{"formula": "Na2O10W3", "sg": "I4/mmm, no. 139", "xc": "r²SCAN", "magnetic moment [μB/atom]": 0.00}
{"formula": "Sr2CrSbO6", "sg": "R-3", "xc": "r²SCAN", "volume [Å³/atom]": 12.2}
{"formula": "AgK2S4V", "sg": "Fddd, no. 70", "experimental value": "volume 26.18 Å³/atom (diffraction)", "xc": "GGA-PBE", "volume [Å³/atom]": 27.4}
{"formula": "HgNiMn2O6", "sg": "R-3", "xc": "GGA-PBE", "bulk modulus [GPa]": 147}
{"formula": "orthorhombic lanthanum manganite", "experimental value": "density 6.84 g/cm³", "xc": "r2SCAN+U", "density [g/cm³]": 6.62, "energy above competing phases [meV/atom]": -35, "states at Fermi level [per eV per atom]": 0.09}
{"formula": "PbI2 (lead(II) iodide)", "sg": "Cmmm, no. 65", "experimental value": "PbI2 (P-3m1): density 6.16 g/cm³ (specific gravity), cohesive energy 1.97 eV per atom", "xc": "GGA-PBE", "density [g/cm³]": 5.22, "energy above competing phases [meV/atom]": 71, "cohesive energy [eV/atom]": 2.46}
{"formula": "Cu4Ni5O9", "sg": "C2/m, no. 12", "xc": "r²SCAN", "volume [Å³/atom]": 9.4}
{"formula": "LiGd2BeAl2", "sg": "C2/m", "xc": "r²SCAN", "density [g/cm³]": 5.43, "energy above competing phases [meV/atom]": 133, "cohesive energy [eV/atom]": 3.65, "states at Fermi level [per eV per atom]": 0.39}